DFT results

Formula	Symmetry	Case	Theory	Remark	Result	expt.
defect chalcopyrite HgGa2Se4	I-4	-	r²SCAN+rVV10, corrected for spin-orbit coupling	-	calculated bandgap 1.29 eV	band gap = 1.95 eV (single crystal, photoelectric measurements)
BaAg2SnS4	I222	-	HSEsol	-	volume 24.4 A^3/atom	volume = 24.78 Å³/atom (diffraction)
rock-salt rubidium chloride	Fm-3m	-	PBE+D3	-	lattice parameter a 6.588 Å	a = 6.55 Å
monoclinic ZrO2	P21/c	-	r2SCAN meta-GGA	-	volume 11.8 A^3/atom	volume = 11.88 Å³/atom (diffraction)
LiBa<sub>4</sub>Ta<sub>3</sub>O<sub>12</sub>	P6<sub>3</sub>mc	-	DFT (PBEsol)	-	calculated bandgap 3.18 eV	-
3C-SiC	F-43m	-	PBE0	-	zone-center TO phonon frequency 811 cm-1	zone-centre TO phonon = 796 cm⁻¹ (cubic)
HfPtSn	F-43m	-	DFT (PBE)	-	enthalpy of formation -0.96 eV/atom	-
orthorhombic silicon diselenide	-	-	B3LYP	it relaxed far from the starting structure	calculated minimum direct band gap 4.25 eV	-
Ag<sub>5</sub>IO<sub>6</sub> (silver orthoperiodate)	R-3c	r2SCAN-optimized structure	r²SCAN0	-	calculated minimum direct band gap 2.17 eV	band gap = 1.4 eV (optical)
L12 Pd3Sn	Pm-3m	-	B3LYP	-	volume 16.9 A^3/atom	volume = 15.61 Å³/atom (diffraction)
AlB2-type chromium diboride	P6/mmm	-	rev-vdW-DF2	-	B<sub>0</sub> 263 GPa	bulk modulus = 228 GPa
GdAl2	Fd-3m	-	vdW-DF3-opt2	-	B<sub>0</sub> 78 GPa	bulk modulus = 75.3 GPa
Pb<sub>2</sub>MnO<sub>4</sub>	P-42<sub>1</sub>c	-	r²SCAN+rVV10	-	calculated bandgap 1.88 eV	-
YAu2	I4/mmm	-	revTPSS	-	volume 20.4 A^3/atom	-
BaMgF4	Cmc21	-	HSE06, Reuss's bound, as under hydrostatic pressure	-	B<sub>0</sub> 58 GPa	bulk modulus = 60.65 GPa (orthorhombic, 293 K, adiabatic, Hill average of single-crystal constants, ultrasonic pulse)
otavite (cadmium carbonate)	-	-	HSE06 hybrid DFT	-	lattice parameter a 4.940 Å; length of lattice vector c 16.501 Å	a = 4.92, c = 16.296 Å (X-ray powder diffraction)
ScCl<sub>3</sub> (scandium chloride)	R-3	geometry optimized at the r²SCAN+rVV10 level	RPA	-	enthalpy of formation -2.39 eV/atom	formation enthalpy = -215 kcal/mol (BiI3 type, 298 K)
CePt2	Fd-3m	-	SCAN	in its own antiferromagnetic order	total magnetic moment per atom 0.00 μB per atom	-
pyrite-type osmium diselenide	-	-	HSE06 hybrid DFT	-	volume 17.5 A^3/atom	volume = 17.52 Å³/atom (diffraction)
tetragonal BaC2	I4/mmm	-	DFT-LDA	-	lattice parameter a 4.258 Å; length of lattice vector c 7.113 Å	a = 4.4, c = 7.06 Å (C11 type)
trirutile nickel tantalate	-	-	r2SCAN meta-GGA	-	volume 11.3 A^3/atom	volume = 11.33 Å³/atom (diffraction)
Ti<sub>2</sub>AlC MAX phase	-	-	r²SCAN+D3	-	B<sub>0</sub> 152 GPa	bulk modulus = 144 GPa (polycrystal, ultrasonic speeds of sound)
rock-salt yttrium nitride	-	r2SCAN-optimized structure	LC-ωPBE	-	calculated bandgap 5.75 eV	band gap = 1.5 eV
CdI2-type germanium diiodide	P-3m1	geometry optimized at the r²SCAN+rVV10 level	r²SCANh	-	calculated bandgap 2.68 eV	band gap = 2.59 eV (optical measurement)
LiLuF4	I41/a	-	rVV10	-	lattice parameter a 5.155 Å; length of lattice vector c 10.658 Å	a = 5.13, c = 10.55 Å
mullite-type BiMn<sub>2</sub>O<sub>5</sub>	-	-	HSE06+D3	-	calculated minimum direct band gap 2.91 eV	band gap = 1.2 eV (approximate value)
ferroelectric sodium nitrite	-	-	vdW-DF-cx	-	isotropic shear modulus 11.3 GPa; aggregate Young's modulus 29.3 GPa; Poisson coefficient ν in the isotropic approximation 0.299; elastic stiffness constant C<sub>11</sub> 29.9 GPa; elastic stiffness constant C<sub>12</sub> 17.8 GPa; elastic stiffness constant C<sub>13</sub> 8.9 GPa	-
Eu3Fe5O12	Ia-3d	-	r2SCAN meta-GGA	-	cohesive energy (E<sub>c</sub>) 5.50 eV/atom	-
rock-salt rubidium iodide	Fm-3m	-	HSE06 hybrid DFT	-	calculated bandgap 4.76 eV	band gap = 6.1 eV (rocksalt)
rock-salt niobium carbide	Fm-3m	-	r2SCAN meta-GGA	-	isotropic shear modulus 215 GPa; aggregate Young's modulus 524 GPa; Poisson coefficient ν in the isotropic approximation 0.221; elastic stiffness constant C<sub>11</sub> 679 GPa; elastic stiffness constant C<sub>12</sub> 130 GPa; elastic stiffness constant C<sub>13</sub> 130 GPa	shear modulus = 188 GPa (B1, 300 K), Young's modulus = 580 GPa, Poisson's ratio = 0.21 (fcc), C11 = 620 GPa (rock salt, single crystal), C12 = 200 GPa (rock salt, single crystal)
rhombohedral bismuth selenide	-	-	B3LYP	it relaxed far from the starting structure	calculated bandgap 1.72 eV	band gap = 0.27 eV (tetradymite, 298 K)
C15 HfCo2	Fd-3m	-	rVV10	-	lattice parameter a 6.893 Å	a = 6.918 Å (C15 Cu2Mg type)